Calculated properties

Task: estimate the HSE06 result for cesium tin fluoride (space group R3c).
Answer: calculated smallest valence-to-conduction band gap at the same k-point 4.967 eV

Task: estimate the PBEsol result for TlSiP (space group R3m) (in the unit cell of AlSiP) (remark: doubtful: the gap is so narrow that the bands may be crossed or inverted).
Answer: calculated smallest valence-to-conduction band gap at the same k-point 0.300 eV

Task: estimate the DD-RSH-CAM result for BeCdGeS3O (space group P1) (-2% biaxial strain in the (010) plane).
Answer: calculated smallest valence-to-conduction band gap at the same k-point 3.716 eV

Q: What does r2SCAN give for Rb2Ag2TiSe4 (space group C222) (in the unit cell of K2Ag2TiSe4)?
A: The calculated smallest valence-to-conduction band gap at the same k-point is 1.781 eV.

Q: What does vdW-DF-cx give for Ba3Lu4O9 (space group R32) ((0001) plane strained biaxially by -1%)?
A: The calculated smallest valence-to-conduction band gap at the same k-point is 3.214 eV.
Measurements on unstrained Ba3Lu4O9 (R3) find a band gap of 5.64 eV (powder, diffuse reflectance).

Task: estimate the HSE06 result for SrMn2Bi2 (space group I4/mmm) (0.5 GPa).
Answer: calculated smallest valence-to-conduction band gap at the same k-point 1.132 eV and highest spin moment of any atom 4.360 μB

Task: estimate the DD-r2SCANH result for RbRhSe2 (space group R-3m).
Answer: calculated smallest valence-to-conduction band gap at the same k-point 1.734 eV

Task: estimate the rMGGAC result for ordered CdTe0.25Se0.75 (space group Pm-3m) (remark: doubtful: the gap is so narrow that the bands may be crossed or inverted).
Answer: calculated smallest valence-to-conduction band gap at the same k-point 0.795 eV